formula & symmetry & method & compression modulus [GPa] & lab value \\
\hline
CuRu$_2$Y$_3$ & P4/mmm & r²SCAN & 97 & - \\
MnK$_3$O$_3$ & P2$_1$/c & r²SCAN & 43 & - \\
Ti5VFe4 & P4/mmm & r²SCAN & 177 & - \\
Th$_2$HgN$_2$ & I4/mmm & r²SCAN & 79 & - \\
Ag$_2$KPS$_4$ & I-42m & r2SCAN+rVV10 & 45 & - \\
CoNiSi4 & R-3m & r²SCAN & 188 & - \\
RuMn$_4$Ge & Cmmm & r²SCAN & 113 & - \\
Bi$_2$La$_5$O$_{12}$ & C2/m & r²SCAN & 121 & - \\
Al$_4$Mo & Cm & r²SCAN & 119 & - \\
ZnCdS$_2$ & Pmn2$_1$ & r2SCAN+rVV10 & 71 & - \\
Ir$_6$Sc$_2$B & Fm-3m & r²SCAN & 269 & - \\
Cu$_2$AgSbS$_4$ & I-42m & r²SCAN & 69 & - \\
HoTlTe$_2$ & R-3m & r²SCAN & 34 & - \\
Ca$_2$SiO$_4$ & Imma & r²SCAN & 134 & Ca2SiO4 (P21/c): bulk modulus = 103 GPa (powder) \\
Sb$_4$Te$_3$Se$_3$ & R3m & r2SCAN+D4 & 30 & - \\
Y3Ga3Si & Imm2 & r²SCAN & 80 & - \\
Nb$_4$Sr$_3$O$_{12}$ & Im-3 & r²SCAN & 185 & - \\
InPt$_2$Te$_3$ & P-3m1 & r2SCAN+rVV10 & 56 & - \\
GaAg$_2$NaF$_6$ & P2$_1$/c & r²SCAN & 65 & - \\
SnInNi$_3$Se$_2$ & R-3m & GGA-PBEsol & 90 & - \\
A15 V3As & Pm-3n & r²SCAN & 208 & - \\
Co$_5$Mg$_2$B$_4$ & Pbam & r²SCAN & 209 & - \\
Sc$_2$CeS$_4$ & Cmcm & r²SCAN & 82 & - \\
Ni$_3$MgO$_6$ & P-1 & r²SCAN & 121 & - \\